First-principles data

| Compound | Symmetry | System | experiment | Functional | Remark | Mean atomic volume [Å^3/atom] |
|---|---|---|---|---|---|---|
| BiFeAl2O6 | R3 | - | - | PBE | not the ground state | 10.5 |
| V2O | C222, #21 | - | - | r2SCAN | - | 11.0 |
| corundum-type indium(III) oxide | - | (0001) biaxial strain, ε = -1.6% | unstrained In2O3 (R-3c): volume 12.61 Å³/atom (diffraction) | PBEsol | - | 12.6 |
| TaNbW2Se8 | Pm, #6 | - | - | PET-OMAD-S (machine-learned potential) | - | 19.8 |
| MoPt | P4/mmm | - | - | r2SCAN | - | 15.1 |
| nickel selenide | F-43m, #216 | - | NiSe (P63/mmc): volume 15.51 Å³/atom (diffraction) | PET-OMat-S (machine-learned potential) | - | 18.8 |
| Cd4Hg2S3Se3 | P3m1, #156 | - | - | PET-OMat-S (machine-learned potential) | - | 28.3 |
| MoReTe4 | P-6m2, #187 | - | - | rVV10 | - | 26.8 |
| AlI3O9 | P63, #173 | - | - | SevenNet-0 (machine-learned potential) | - | 14.8 |
| silver diphosphide | P21/c, #14 | (001) biaxial strain, ε = -1% | unstrained AgP2 (P21/c): volume 18.76 Å³/atom (diffraction) | PET-MAD-S 1.6 (machine-learned potential) | - | 18.8 |
| W3MoS8 | Imm2, #44 | (010) biaxial strain, ε = -0.8% | - | PBE+D3(BJ) | - | 17.1 |
| collapsed tetragonal LaFe2As2 | I4/mmm | - | - | WC | - | 16.9 |
| potassium hydrogen difluoride | I4/mcm, #140 | (110) biaxial strain, ε = +1.2% | unstrained KHF2 (I4/mcm): volume 13.68 Å³/atom (diffraction) | PET-OMAD-S (machine-learned potential) | - | 13.6 |
| carbon | R-3m, #166 | - | C (Fd-3m): volume 5.67 Å³/atom (313 K, diffraction) | LDA | - | 8.9 |
| Hf3ZrSe5Te3 | Pm, #6 | (001) biaxial strain, ε = -1.5% | - | PBE+D3(BJ) | - | 25.4 |
| rhombohedral nickel trifluoride | R-3c, #167 | - | - | PBEsol | - | 10.6 |
| ScInN2 | P-6m2, #187 | - | - | PET-OMat-S (machine-learned potential) | - | 14.4 |
| PtCu5 | Cmmm, #65 | uniaxially strained by -1% along [001] | - | PET-OMAD-S (machine-learned potential) | - | 12.0 |
| europium telluride | Fm-3m, #225 | uniaxially strained by -2% along [111] | unstrained EuTe (Fm-3m): volume 35.68 Å³/atom (diffraction) | PBEsol | - | 32.1 |
| YGaO3 | R-3, #148 | R-3 site ordering, fraction of unlike pairs = 71% | - | MACE-MPA-0 (machine-learned potential) | - | 12.4 |
| ZnCuRh4O8 | F-43m, #216 | (111) biaxial strain, ε = -2.4% | - | PET-OMAD-S (machine-learned potential) | - | 10.7 |
| LuYNi4Si4 | C2/m, #12 | (001) biaxial strain, ε = +0.75% | - | SevenNet-l3i5 (machine-learned potential) | - | 14.9 |
| MgTiO3 | C2/m | +2% biaxial strain in the (001) plane | unstrained MgTiO3 (R-3): volume 10.25 Å³/atom (diffraction) | MACE-MPA-0+D3(BJ) (machine-learned potential) | - | 10.8 |
| CuPt-ordered InGaSb2 | - | - | - | BLYP | - | 35.7 |